{"compound": "BaAu2O4", "space_group": "I41/a", "method": "DFT-PBEsol", "static permittivity": 10.8}
{"compound": "Ga3AlMg4As4O4", "space_group": "No. 1", "method": "DFT-PBEsol", "remark": "doubtful", "static permittivity": 14.0}
{"compound": "AgCu2PS4", "space_group": "Pmn21", "system": "+1.6% uniaxial strain along [010]", "method": "DFT-PBEsol", "remark": "doubtful", "static permittivity": 10.9}
{"compound": "cotunnite hafnium dioxide", "system": "-2.4% biaxial strain in the (001) plane", "method": "DFT-r2SCAN", "static permittivity": 22.3, "experimental value": "unstrained HfO2 (phase not stated): static permittivity = 24"}
{"compound": "Zn4SSe2Te", "space_group": "I-4", "method": "DFT-r2SCAN", "static permittivity": 9.7}
{"compound": "Zn2CdMgS4", "space_group": "No. 8", "system": "+2.4% biaxial strain in the (001) plane", "method": "DFT-PBEsol", "static permittivity": 8.9}
{"compound": "GaLu3O6", "space_group": "No. 36", "system": "at 12 GPa", "method": "DFT-r2SCAN", "static permittivity": 11.4}
{"compound": "BiCs2OF5", "space_group": "No. 107", "method": "DFT-PBEsol", "static permittivity": 7.0}
{"compound": "Mg4CdS4Se", "space_group": "No. 119", "method": "DFT-PBEsol", "static permittivity": 7.3}
{"compound": "chalcopyrite copper aluminum sulfide", "system": "+2% uniaxial strain along [001]", "method": "r2SCAN+D3(BJ)", "static permittivity": 7.9, "experimental value": "unstrained CuAlS2 (I-42d): static permittivity = 7"}
{"compound": "zinc germanate", "space_group": "No. 74", "system": "on the lattice of Zn2SiO4", "method": "DFT-r2SCAN", "static permittivity": 10.5, "experimental value": "unstrained Zn2GeO4 (R-3): static permittivity = 7.02 (polycrystal, infrared dispersion analysis)"}
{"compound": "cadmium cyanamide", "space_group": "No. 166", "system": "+3.6% shear strain between [11-20] and [1-100]", "method": "r2SCAN+D3(BJ)", "static permittivity": 10.7}
{"compound": "zinc-blende ZnS", "space_group": "F-43m", "system": "+2.25% shear strain between [110] and [001]", "method": "DFT-PBEsol", "static permittivity": 9.0, "experimental value": "unstrained ZnS (F-43m): static permittivity = 8 (polycrystal, hot-pressed, at 8.5-12 GHz)"}
{"compound": "MgB2GeN4", "space_group": "No. 121", "system": "+2.4% uniaxial strain along [100], other dimensions held", "method": "DFT-r2SCAN", "static permittivity": 12.5}
{"compound": "Lu2OSeF2", "space_group": "No. 166", "system": "+2% biaxial strain in the (11-20) plane, other dimensions held", "method": "DFT-PBEsol", "static permittivity": 18.1}
{"compound": "Cs3PS3", "space_group": "No. 160", "method": "DFT-r2SCAN", "static permittivity": 8.8}
{"compound": "Na2ScSbSe4", "space_group": "P2/m", "method": "DFT-r2SCAN", "static permittivity": 30.5}
{"compound": "ScLi2RbAs2", "space_group": "No. 164", "method": "DFT-PBEsol", "remark": "doubtful", "static permittivity": 28.3}
{"compound": "ZrO2", "space_group": "Pbca", "system": "on the lattice of SnO2", "method": "DFT-r2SCAN", "static permittivity": 19.4, "experimental value": "unstrained ZrO2 (phase not stated): static permittivity = 25"}
{"compound": "beryllium telluride", "space_group": "No. 136", "system": "+2% uniaxial strain along [110], other dimensions held", "method": "DFT-PBEsol", "static permittivity": 8.3}
{"compound": "Na2SiSeO6", "space_group": "R3", "method": "DFT-r2SCAN", "static permittivity": 7.5}
{"compound": "pyrochlore lutetium titanate", "space_group": "No. 227", "method": "DFT-r2SCAN", "static permittivity": 277.7}
{"compound": "MgCdZnSe3", "space_group": "Imm2", "method": "DFT-PBEsol", "remark": "doubtful", "static permittivity": 9.5}
{"compound": "ZrAg3KSe4", "space_group": "No. 215", "method": "DFT-r2SCAN", "static permittivity": 6.2}